| Crystal | Space group | Method | Result | measured |
|---|---|---|---|---|
| EuO | Fm-3m | rVV10 | shear modulus of a randomly oriented polycrystal 64.8 GPa; isotropic Young's modulus 162 GPa; isotropic Poisson ratio ν 0.246; elastic stiffness c11 218 GPa; elastic stiffness c12 50.2 GPa; elastic stiffness c13 50.2 GPa | C11 = 192 GPa (78 K), C12 = 42.5 GPa (78 K) |
| pyrite-type OsS2 | Pa-3 | MS2 | E_form -0.30 eV/atom | formation enthalpy = -35 kcal/mol (298 K) |
| CuLaOSe | P4/nmm | optB88-vdW | average volume per atom 18.3 A^3/atom | volume = 18.19 Å³/atom (diffraction) |
| half-Heusler PtYSb | - | r2SCAN | average volume per atom 23.8 A^3/atom | volume = 23.05 Å³/atom (diffraction) |